DFT results

formula & space group & case & functional & remark & result & expt. \\
\hline
orthorhombic LiBSTe & No. 25 & neutral B$_{\mathrm{Li}}$, 32-atom cell & DFT (PBE) & - & density of states within about 0.4 eV of the Fermi level 0.217 states/eV per atom & - \\
rhombohedral SnHfGe$_{2}$ (tin hafnium germanide) & No. 160 & (11$\bar{2}$0) surface, 13.0 Å film & DFT (r2SCAN) & doubtful: the cells may differ in a second way, such as a distortion that only some of them made, so their differences needn't come from the stated change & work function 4.60 eV & - \\
(010) monoclinic LiSbSe$_{2}$ surface & No. 11 & 8.6 Å film & revPBE+D3(BJ) & - & ionization energy 4.96 eV & - \\
(10$\bar{1}$0) wurtzite HgSe surface & - & 3.8 Å film & DFT (PBEsol) & - & surface energy 0.15 J/m2 & - \\
SiGe3N4O2 & P1 & - & DFT (PBE) & - & lattice constant a 5.103 Å; lattice constant b 5.474 Å; lattice constant c 5.481 Å & - \\
(010) orthorhombic Pb$_{3}$Sn$_{2}$Se$_{2}$Te$_{3}$ surface & No. 44 & 12.5 Å film & WC & - & electron affinity 3.66 eV & - \\
zinc-blende AlP & F-43m & As substituting for P, 1 in 27 & DFT (PBE) & - & lattice constant a 5.520 Å; mean distance from the doped site to its 4 nearest neighbours 2.450 Å; change in volume per atom 0.436 % & - \\
brucite MgH2O2 & P-3m1 & - & PBE+D3(BJ) & - & volume 8.0 Å³/atom & volume 8.20 Å³/atom (diffraction) \\
Bi3Sb3Se4Te5 & P1 & P substituting for Se (next to 3 Bi), 1 in 8 & PBE+D3 & doubtful: it includes the strain energy of another functional's geometry & substitution energy 1.39 eV & - \\
C14 Laves phase TaCo$_{2}$ & - & - & DFT (PBE) & - & density of states within about 0.4 eV of the Fermi level 1.421 states/eV per atom; spin polarisation near the Fermi level -9.26 %; largest spin moment on one atom 0.712 μB & - \\
(010) orthorhombic NaNO$_{2}$ surface & No. 44 & 8.2 Å film & HSE06@PBE & - & electron affinity 3.75 eV & - \\
rhombohedral intermetallic Ta$_{2}$Ag$_{3}$W$_{3}$ & No. 166 & - & DFT (PBE) & - & density of states within about 0.4 eV of the Fermi level 1.019 states/eV per atom & - \\